Calculated properties

Formula & Symmetry & System & experiment & Functional & Remark & Result \\
\hline
SiO2 & Cc & at 4 GPa & SiO2 (Cc) at ambient pressure: volume = 14.65 Å³/atom (diffraction) & PBEsol & - & volume 13.1 Å³ per atom \\
NiPtSi & F$\bar{4}$3m, #216 & external pressure of 10 GPa & - & PBEsol & without LO-TO splitting & top zone-centre optical mode 307 1/cm \\
GaInO$_{6}$Zn$_{3}$ & R3m, #160 & - & GaInO6Zn3 (amorphous): optical gap = 2.95 eV (298 K, nominal target composition, film Zn content differs, Tauc plot) & r2SCAN & - & calculated bandgap energy 1.54 eV \\
CuIr & P$\bar{6}$m2, #187 & uniaxial ε_[1$\bar{1}$00] = -2.25%, ε$_{⊥}$ = 0 & - & PBEsol & - & lowest zone-center optical phonon frequency (negative if imaginary) 108.6 1/cm \\
AlP$_{2}$Sc & P3m1, #156 & external pressure of 4 GPa & - & LDA & - & orientationally averaged electronic relative permittivity ε$_{r}$,∞ 9.300; long-wavelength index of refraction (isotropic average) 3.050 \\
ScInGaN3 & Imm2 & +2.4% biaxial strain in the (001) plane, other dimensions held & - & PET-OMat-S (machine-learned potential) & - & E(ε) − E(0) 14.40 meV atom⁻¹; average in-plane normal stress (+ tensile, − compressive) 6.469 GPa \\
Zn2SSe & P3m1 & +3% biaxial strain in the (11-20) plane, other dimensions held & - & PBEsol & - & calculated bandgap energy 1.06 eV \\
HfZr4N5 & R-3m & - & - & LDA & doubtful: it includes the strain energy of another functional's geometry & ΔH$_{f}$ -2.39 eV atom⁻¹ \\